Calculations on monoclinic Na2LiN9 (C2/m, #12) with r2SCAN yield a lowest ω_opt(Γ) (< 0 if imaginary) of 81.33 1/cm, an average ε_∞ of 2.448 and a directionally averaged long-wavelength refractive index of 1.565.
Calculations on Ca2AuSn (P4/mmm) with rev-vdW-DF2 (remark: doubtful) yield an avg. Fermi velocity v_F of 6.929 10⁵ m/s.
Calculations on triclinic Pd3Pt5In4 (P-1, #2) with PBEsol yield a near-Fermi-level density of states (DOS, window half-width ≈ 0.4 eV) of 0.356 states/eV per atom, a shear modulus (VRH average) of 59.88 GPa, a VRH-averaged elastic modulus E of 162.1 GPa, a highest phonon frequency at q = 0 for the cell used in the calculation of 193.9 1/cm, a Pd2In–Pt2In mixing energy (C2/m endmembers as reference) of -17.63 meV per atom and a ν_H of 0.354.
Calculations on CoB (Cmcm) with LDA yield a near-Fermi-level density of states (DOS, window half-width ≈ 0.2 eV) of 0.331 states/eV per atom and an avg. Fermi velocity v_F of 3.333 10⁵ m/s.
Calculations on trigonal InSiCN (P3m1, #156) with PET-OMat-S (machine-learned potential) yield a K_0 of 157 GPa.
With PET-OMat-S (machine-learned potential), we obtain for monoclinic Na2In4I3Cl3 (C2, #5) a formation energy of -1.06 eV per atom.
Calculations on rhombohedral BeMg4S3Te2 (R3m, #160) with AM05 yield a hole effective mass (harmonic mean over directions) of 0.480 m₀.
With PBEsol, we obtain for cubic La3Al (Pm-3m, #221) (remark: doubtful) a resistivity ρ at 300 K of 97.5 uOhm cm.
Calculations on YSc2AlN4 (Cmmm) with PET-OMat-S (machine-learned potential) (remark: without LO-TO splitting) yield an ω_max(Γ) of 625 1/cm.
Calculations on K2FCl (R-3m) with r2SCAN (remark: without LO-TO splitting) yield an ω_max(Γ) of 201 1/cm.
With Stillinger-Weber (force field), we obtain for HgZnCdSe3 (Cc) (-2% uniaxial strain along [010]) a volume per atom of 25.9 Å3/atom.
Calculations on orthorhombic Co6Zn3SnPb2 (Immm, #71) with MACE-MPA-0 (machine-learned potential) yield a volume per atom of 14.1 Å3/atom.
With LDA, we obtain for tetragonal zinc indium selenide (P-42m, #111) (+1% equibiaxial strain in (001)) a lowest ω_opt(Γ) (< 0 if imaginary) of 52.57 1/cm.
With HSE06, we obtain for tetragonal LaZnGa2Al4 (P4/mmm, #123) a K_0 of 74 GPa.
With PBEsol, we obtain for Y3TaN4 (Cmmm) a resistivity ρ at 300 K of 22.4 uOhm cm.
Calculations on MgAg2GeSSe3 (Cm) with PBEsol yield a lowest ω_opt(Γ) (< 0 if imaginary) of 33.52 1/cm.
With HSE06, we obtain for hexagonal SrAgP (P6_3/mmc, #194) (lattice fixed to that of BaAgP) a computed band gap of 0.42 eV.
With r2SCAN+SOC, we obtain for Sr4PN3 (Cm) a volume per atom of 24.9 Å3/atom.
With PBEsol, we obtain for tetragonal AgMn2InTe4 (I-42m, #121) (+0.75% equibiaxial strain in (001)) a magnetic moment of 0.00 μ_B/atom.
With r2SCAN, we obtain for rhombohedral Mg3Zr2 (R-3m, #166) a theoretical density of 3.635 g cm⁻³, a mean nearest-neighbour distance of 3.146 angstrom, a length of lattice vector a of 3.226 angstrom, a cell parameter along the c axis of 38.82 angstrom and a mean Zr-site bond distance (CN = 12) of 3.194 angstrom.
With PBEsol, we obtain for rhombohedral zinc fluorozirconate (R-3, #148) (uniaxial strain ∥ [0001]: -0.8%) a length of lattice vector a of 5.696 angstrom, a cell parameter along the c axis of 13.83 angstrom, a theoretical density of 3.468 g cm⁻³, a mean nearest-neighbour distance of 2.008 angstrom, a minimum distance from Zr to its nearest neighbors of 2.006 angstrom and a maximum first-shell bond length around zirconium of 2.006 angstrom.
Calculations on ε-Ag3Sn (+1% equibiaxial strain in (001)) with SCAN+rVV10 yield a volume per atom of 18.5 Å3/atom. When unstrained Ag3Sn (Pmmn) is measured, the volume is 18.49 Å³/atom (diffraction).
With PBEsol, we obtain for triclinic Sr2Al2Si2P3N3 (P1, #1) an average ε_∞ of 7.769 and a directionally averaged long-wavelength refractive index of 2.787.
With LDA, we obtain for 1T-titanium(IV) selenide a near-Fermi-level density of states (DOS, window half-width ≈ 0.2 eV) of 0.342 states/eV per atom and an avg. Fermi velocity v_F of 4.445 10⁵ m/s.
Calculations on rhombohedral Sr4MgSe5 (R-3m, #166) with HSE06 (remark: doubtful: it includes the strain energy of another functional's geometry) yield a formation energy of -2.05 eV per atom.
Calculations on tetragonal TiCu2Pt2 (I4/mmm, #139) with MACE-MPA-0 (machine-learned potential) yield a formation energy of -0.25 eV per atom.
Calculations on tetragonal Sc2PSe (P4/mmm, #123) with r2SCAN yield a formation energy of -1.82 eV per atom.
With PBEsol, we obtain for tetragonal Mg5S3Se2 (I-4m2, #119) a volume per atom of 23.9 Å3/atom.
With PBEsol, we obtain for tetragonal GeSiS4 (I-4, #82) a K_0 of 24 GPa.
With r2SCAN, we obtain for Heusler MnFe2Si (+1.2% shear deformation between [110] and [001]) a near-Fermi-level density of states (DOS, window half-width ≈ 0.2 eV) of 0.912 states/eV per atom, an avg. Fermi velocity v_F of 1.551 10⁵ m/s, a spin polarization around the Fermi energy of 99.39 %, a max. atomic spin moment m_s of 2.840 Bohr magnetons, a strain energy of 0.940 meV per atom and a τ_shear of 2.350 GPa.
With mBEEF, we obtain for MgBe3O4 (P63mc) a CBM effective mass of 0.52 m₀.
With HSE06, we obtain for tetragonal Hf2Ge (I4/mcm, #140) (uniaxial strain ∥ [100]: +3%) a volume per atom of 19.6 Å3/atom.